Crystal	Symmetry	Case	Theory	Remark	Result	experiment
Zr₂V₃N₅	R3̄m	-	MACE-MPA-0 (machine-learned potential)	-	Voigt–Reuss–Hill shear modulus 104.5 GPa; E_VRH 274.4 GPa; elastic stiffness constant C11 355.2 GPa; elastic stiffness constant C12 167.2 GPa; elastic stiffness constant C13 190.2 GPa; elastic stiffness constant C33 411.1 GPa	-
PtNi3	R-3m	spins ferromagnetic	DFT-LDA	-	magnetization M 0.57 μB/atom	Ni0.75Pt0.25 (alloy): saturation moment per atom 0.44 μB
ScInAl₂O₆	R3	+2% biaxial strain in the (10-10) plane	DFT (PBEsol)	-	strain-induced change in total energy 7.259 meV atom⁻¹; average in-plane stress (tensile positive) 6.037 GPa	-
4H-germanium	-	-	GFN1-xTB (tight binding)	without LO-TO splitting	top zone-centre optical mode 227 1/cm	Ge (diamond, Fd-3m): highest zone-centre phonon 300.6 cm⁻¹ (Raman)
Co₂N₃	P3̄m1	-	PET-OMat-S (machine-learned potential)	-	enthalpy of formation 0.44 eV/atom	-
MgSnO₂	I4mm	-	SevenNet-l3i5+D3(BJ) (machine-learned potential)	-	Voigt–Reuss–Hill shear modulus 21.28 GPa; E_VRH 57.38 GPa; elastic stiffness constant C11 107.7 GPa; elastic stiffness constant C12 97.29 GPa; elastic stiffness constant C13 24.57 GPa; elastic stiffness constant C33 89.23 GPa	-
2H-WS2	P63/mmc	-	DFT-LDA	-	volume 17.1 Å³/atom	volume 17.68 Å³/atom (diffraction)
Na2NbSbO6	R-3	-	AM05	-	m_e* 0.45 m_0	-
β-magnesium chloride	-	-	DFT-LDA	-	volume 20.9 Å³/atom	volume 22.68 Å³/atom (diffraction)
MgPbF₆	P4/mmm	at 6 GPa	DFT (PBEsol)	-	volume 16.5 Å³/atom	MgPbF6 (R-3) at ambient pressure: volume 13.88 Å³/atom (diffraction)
Re4S3Se5	Cm	-	PBE+D3(BJ)	-	mass density 9.081 g cm⁻³; mean nearest-neighbour distance 2.438 angstrom; unit cell dimension a 25.67 angstrom; unit cell dimension b 3.086 angstrom; length of lattice vector c 5.858 angstrom; conventional unit cell angle β 103.1 deg	-
ScTaBi2Cl2	P2/m	-	PBE+D3(BJ)	-	enthalpy of formation -0.61 eV/atom	-
zirconium diselenide (ZrSe₂)	-	two-dimensional (2D) nanosheet	DFT (PBEsol)	-	CBM depth below vacuum 5.21 eV	-
TaNbC₂	P3̄m1	-	DFT (PBEsol)	-	electronic DOS in a window of about ±0.4 eV centered on the Fermi energy 0.327 states/eV per atom	-
In2GaAs3	I-4m2	-	PBE+D3	-	volume 26.9 Å³/atom	-
Ca₃AsBr₃	Pm3̄m	on the lattice of Ca3AsCl3	PBE0@PBE	-	calculated smallest direct gap 3.060 eV	-
LaYAl₂O₆	R32	-	PW91	doubtful: the k-points may have missed a band edge, or a crossing of bands	m_e* 1.30 m_0	-
LaAgOS	P3m1	-	DFT (PBE)	-	volume 22.4 Å³/atom	LaAgOS (P4/nmm): volume 18.74 Å³/atom (diffraction)
Mg₂Hg₃S₄Se	R3m	-	DFT (PBE)	-	reciprocal of the direction-averaged inverse hole effective mass 0.164 m_0	-
β-manganese dioxide	-	-	MACE-MPA-0 (machine-learned potential)	not the ground state	volume 9.8 Å³/atom	volume 9.24 Å³/atom (diffraction)
Cs2S3	Cmc21	-1% biaxial strain in the (010) plane	DFT (PBEsol)	-	strain-induced change in total energy 0.565 meV atom⁻¹; average in-plane stress (tensile positive) -0.175 GPa	-
MnNiCl₄	-	two-dimensional (2D) nanosheet, on the lattice of CdNiCl4	HSE06 hybrid DFT	-	calculated band gap 3.71 eV	-
Sr₂TiRuO₆	I4/m	-	DFT (PBE)	-	volume 12.2 Å³/atom	-
V₃Sb	Pm3̄n	on the lattice of Ta3Sb	DFT (PBEsol)	doubtful	electronic DOS in a window of about ±0.2 eV centered on the Fermi energy 0.889 states/eV per atom	-